## CuAlSe2 in P42/m
HSE06 results
calculated band gap: 3.78 eV
experiment: CuAlSe2 (I-42d): band gap = 2.5 eV (optical absorption and thermoreflectance)

## rhombohedral NiO<sub>6</sub>PtSr<sub>2</sub> in R-3
mBEEF results
remark: doubtful: the gap is so narrow that the bands may be crossed or inverted
calculated band gap: 0.10 eV

## rhombohedral C<sub>4</sub>Cr<sub>2</sub>HfTa in R-3m
PBEsol+DMFT results
calculated band gap: 0.00 eV

## Fe2P-type palladium silicide, +1.5% uniaxial strain along [11-20]
HSE06 results
calculated band gap: 0.00 eV
experiment: unstrained Pd2Si (P-62m): band gap = 0 eV (a metal, no gap)

## hexagonal BeSe<sub>2</sub> in P6<sub>3</sub>/mmc, at 2 GPa
HSE06 results
calculated band gap: 0.00 eV

## rhombohedral B<sub>2</sub>HfO<sub>6</sub>Pb in R-3
HSE06 results
calculated band gap: 5.66 eV

## rhombohedral CNb<sub>2</sub>Se<sub>2</sub> in R-3m, -1% biaxial strain in the (0001) plane
OFR2 results
calculated band gap: 0.00 eV

## hexagonal MoGe<sub>2</sub> (molybdenum digermanide) in P6<sub>2</sub>22, +0.75% biaxial strain in the (0001) plane
r²SCAN+D3(BJ)-ATM results
calculated band gap: 0.00 eV
experiment: unstrained MoGe2 (phase not stated): band gap = 0 eV (metallic, no gap)

## tetragonal Ni<sub>5</sub>Ru<sub>4</sub> in I4/mmm, on the lattice of Ru4Ir5
HSE06 results
calculated band gap: 0.00 eV

## trigonal Al<sub>3</sub>O<sub>14</sub>SbSi<sub>2</sub>Sr<sub>3</sub> in P321, -1.5% biaxial strain in the (0001) plane
HSE06 results
calculated band gap: 6.11 eV

## orthorhombic Mg<sub>5</sub>Zn<sub>3</sub> in Cmmm, on the lattice of Mg5Au3
HSE06 results
calculated band gap: 0.00 eV

## rhombohedral CaHMgP in R-3m
HSE06 results
calculated band gap: 2.02 eV

## Tl2Ni3Se4 in Fmmm
r2SCAN results
calculated band gap: 0.25 eV

## rhombohedral Hf<sub>2</sub>RhV<sub>3</sub> in R-3m, +1% biaxial strain in the (0001) plane, other dimensions held
HSE06 results
calculated band gap: 0.00 eV

## trigonal AuF<sub>6</sub>Ru in P-31c
HSE06 results
calculated band gap: 0.94 eV

## tetragonal B<sub>3</sub>CNi<sub>8</sub> in P422, -1.2% biaxial strain in the (110) plane
r2SCAN results
calculated band gap: 0.00 eV

## monoclinic Ge<sub>2</sub>LuO<sub>7</sub>Y in C2
LMBJ results
calculated band gap: 6.15 eV

## tetragonal CuPt<sub>2</sub>Zn in I4/mmm
PBEsol results
calculated band gap: 0.00 eV

## monoclinic MoPt<sub>2</sub>S<sub>4</sub>Te<sub>2</sub> in C2/m
HSE06 results
calculated band gap: 0.60 eV

## monoclinic Bi<sub>4</sub>S<sub>3</sub>Te<sub>3</sub> in Cm, +3% biaxial strain in the (0001) plane, other dimensions held
LDA results
calculated band gap: 0.28 eV
experiment: unstrained Bi2Te1.5S1.5 (alloy, R-3m): band gap = 0.2 eV (ARPES at 10-80 K)

## Ba3SrFe2Se9 in P3m1, at 1.5 GPa
SOGGA results
remark: not the ground state
calculated band gap: 0.00 eV

## C10H10Au2Cl2N2Se2 in P-1
PBEsol+D3(BJ) results
calculated band gap: 1.95 eV

## tetragonal Al<sub>5</sub>PdY in P4/mmm, +1% uniaxial strain along [100]
LDA results
calculated band gap: 0.00 eV

## hexagonal PtSc<sub>6</sub>Te<sub>2</sub> in P-62m
LDA results
calculated band gap: 0.00 eV